DFT results

* SnGeSe2, sheet: rev-vdW-DF2 (remark: doubtful: the k-points may have missed a band edge, or a crossing of bands) calculated minimum direct band gap 1.244 eV
* orthorhombic C [Cmcm]: DFT-r2SCAN softest optical mode frequency at q = 0 (negative if unstable) 238.6 1/cm, average high-frequency dielectric constant 5.472, n_∞ (orientational average) 2.339; vs measured: C (diamond, Fd-3m): electronic permittivity = 5.7 (from n squared), refractive index = 2.4 (visible)
* tetragonal MgSnCdO₃ [P4mm], 2 GPa: PBE+D3(BJ) volume per atom 13.7 A^3/atom
* monoclinic Ta₂ScYO₈ [Cm], same cell size and shape as LaScTa₂O₈: DFT-HSE06 calculated bandgap energy 5.09 eV
* MoReTe₄, nanosheet: PET-OMAD-S (machine-learned potential) formation enthalpy -0.10 eV/atom
* monoclinic TiSiO₄ [C2], +2% equibiaxial strain in (001): CHGNet 0.3.0 (machine-learned potential) volume per atom 21.1 A^3/atom
* alpha-quartz GeO₂ [P3₂21], uniaxially strained by +0.75% along [1-100]: DFT-PBEsol (remark: without LO-TO splitting) maximum zone-center phonon frequency (no LO-TO splitting) 903 1/cm; vs measured: unstrained GeO2 (P3121): highest zone-centre phonon = 960 cm⁻¹ (Raman)
* cubic Nb₄CN₃ [Pm-3m]: DFT-PBE (remark: doubtful: it includes the strain energy of another functional's geometry) formation enthalpy -0.90 eV/atom
* LaTaO4 [P-4m2]: MACE-MPA-0 (machine-learned potential) volume per atom 12.6 A^3/atom; vs measured: LaTaO4 (Cmc21): volume = 13.70 Å³/atom (diffraction)
* trigonal ReTiS₃Se [P3m1], -3% equibiaxial strain in (0001): PBE+D3(BJ) strain perpendicular to the (0001) plane 1.037 %
* trigonal Sn₃Se₄Te₂ [P-3m1], +2% equibiaxial strain in (0001): PBEsol+D3(BJ) (remark: doubtful: the k-mesh, or the interpolation on it, may be too coarse) electronic density of states near the Fermi level (within about 0.2 eV) 0.326 states/eV per atom
* cubic TiSnBa₂O₆ [Fm-3m]: SevenNet-l3i5+D3(BJ) (machine-learned potential) relative energy E_rel (reference: P4/mmm structure) -11.95 meV per atom
* monoclinic Cd₃PbSe₂Te₂ [Cm]: PW91 electron effective mass m* 0.23 mₑ
* hexagonal ordered Ta₀.₅Nb₀.₅P [P-6m2], 16 GPa: PBE+rVV10L electronic density of states near the Fermi level (within about 0.2 eV) 0.155 states/eV per atom, average Fermi velocity 3.713 10⁵ m/s
* monoclinic Zn₃CdMg₂O₆ [Cm], uniaxially strained by -2.25% along [001]: DFT-PBEsol (remark: doubtful: two programs disagree under PBEsol) reciprocal of the direction-averaged inverse hole effective mass 0.784 mₑ
* trigonal PdK₂C₂ [P-3m1]: HSE06@PBE calculated bandgap energy 2.34 eV; vs measured: optical gap = 2.55 eV (at the absorption edge's inflection point, at an unstated temperature, by diffuse reflectance, on a powder)